Computed values

CdIn4P4Se (R3m) | DFT-PBEsol | harmonic mean of the directional hole effective masses 0.117 m_e
Sc3InO6 (R-3, no. 148) | DFT (r2SCAN) | average volume per atom 12.3 Å^3/atom
CsCl-type AuMg, (001) in-plane biaxial strain of +2.25% | SOGGA (remark: without LO-TO splitting) | ω_max(Γ) 210 cm^-1
CdAl2S4 (R-3m, no. 166), cell parameters taken from MgAl2S4 | MACE-MPA-0+D3(BJ) (machine-learned potential) | lowest optical phonon frequency at Γ (imaginary shown as negative) 48.12 cm^-1
chalcopyrite ZnGeSb2, (001) in-plane biaxial strain of +1.5% | DFT (LDA) | average volume per atom 27.7 Å^3/atom
Tl2SnSTe2 (P3m1) | MVS | density of states N(E) averaged over approximately E_F ± 0.2 eV 0.432 states/eV per atom
VNiAs (P-62m, no. 189) | MACE-MPA-0 (machine-learned potential) | ΔH_f -0.40 eV/atom
In6Te3Se2S (P1, no. 1) | optB86b-vdW | calculated band-gap energy 0.59 eV
W3Ag (Pm-3m, no. 221) | AM05 | average volume per atom 15.4 Å^3/atom
Sc3H2FBr3I3 (Cm, no. 8) | HSE06+D3(BJ) (remark: doubtful) | harmonic mean of the directional hole effective masses 0.722 m_e
SiC (Imm2, no. 44), (001) in-plane biaxial strain of +3% | DFT (r2SCAN) (remark: without LO-TO splitting) | ω_max(Γ) 805 cm^-1 [experiment: unstrained SiC (3-layer polytype, F-43m): highest zone-centre phonon 795 cm⁻¹ (Raman)]
InGa5Sb6 (Pmm2) | DFT (r2SCAN) (remark: doubtful: the gap is so narrow that the bands may be inverted) | conduction-band effective mass 0.02 m_e
LaLuO3 (Pnma, no. 62), (001) in-plane biaxial strain of +2% | DFT-PBEsol | calculated smallest direct gap 4.190 eV [experiment: LaLuO3 (Pnma): optical gap 5.6 eV (at an unstated temperature, on a single crystal)]
Sn2Ge2SSe3 (R3m, no. 160), ε_[11-20] = -1.5%, uniaxial | MACE-MPA-0 (machine-learned potential) | lowest optical phonon frequency at Γ (imaginary shown as negative) 39.80 cm^-1
Ca2CdO3 (Immm) | DFT (r2SCAN) | conduction-band effective mass 0.36 m_e
BaSr3H4P4 (Imm2, no. 44) | DFT-PBEsol | lowest optical phonon frequency at Γ (imaginary shown as negative) -393.1 cm^-1
NaAuF2 (P21/m, no. 11) | DFT (r2SCAN) | density of states N(E) averaged over approximately E_F ± 0.4 eV 0.264 states/eV per atom | ω_max(Γ) of the simulation cell 355.6 cm^-1
ZrTiPd (P4/nmm, no. 129) | r²SCAN-L | average volume per atom 18.1 Å^3/atom
Ca4N4SeS (C2, no. 5) | DFT (LDA) | average volume per atom 16.8 Å^3/atom
Ga3AlP2Bi2 (P3m1, no. 156) | PBEsol+D3(BJ) | density of states N(E) averaged over approximately E_F ± 0.2 eV 0.130 states/eV per atom
HfCu3S4 (P-43m) | vdW-DF2 | ΔH_f -0.79 eV/atom
K2Li2SnTe4 (Fmm2), +2.4% biaxial strain in the (001) plane | mTASK | calculated smallest direct gap 2.260 eV
VSe2 (R3m, no. 160) | rVV10 | lowest optical phonon frequency at Γ (imaginary shown as negative) 117.3 cm^-1
B1 SrO, under biaxial strain of +2.4% in the (110) plane, other dimensions fixed | DFT-PBEsol (remark: without LO-TO splitting) | ω_max(Γ) 186 cm^-1 [experiment: unstrained SrO (Fm-3m): highest zone-centre phonon 224.2 cm⁻¹ (TO mode)]
AuAg2Zn (P4/mmm, no. 123) | optB88-vdW | ΔH_f -0.09 eV/atom
PbCdSn2Se4 (P2/m, no. 10), under biaxial strain of +1.6% in the (001) plane, other dimensions fixed | DFT (LDA) (remark: without LO-TO splitting) | ω_max(Γ) 148 cm^-1
CuHg2ScSe4 (I-4, no. 82) | SevenNet-l3i5 (machine-learned potential) | Hill-averaged shear modulus G_H 11.98 GPa | Young's modulus E in the Hill approximation 33.03 GPa | C11 54.33 GPa | C12 40.76 GPa | C13 40.31 GPa | C33 56.70 GPa
Na2LiBi (P63/mmc, no. 194) | HSEsol | calculated band-gap energy 0.48 eV
CaAgCdSi2 (I-4m2, no. 119) | DFT-PBEsol (remark: without LO-TO splitting) | ω_max(Γ) 466 cm^-1
SrCdOTe (P63mc, no. 186) | HISS | conduction-band effective mass 0.24 m_e
Ti2Mo2S5Te3 (P3m1, no. 156), ε_[1-100] = +0.75%, uniaxial | rVV10 | density of states N(E) averaged over approximately E_F ± 0.4 eV 0.508 states/eV per atom | strain energy 0.255 meV atom⁻¹ | uniaxial tensile stress (negative in compression) 0.526 GPa
Hf2NbSe2Te4 (P3m1) | hybrid DFT (HSE06) | density of states N(E) averaged over approximately E_F ± 0.2 eV 0.313 states/eV per atom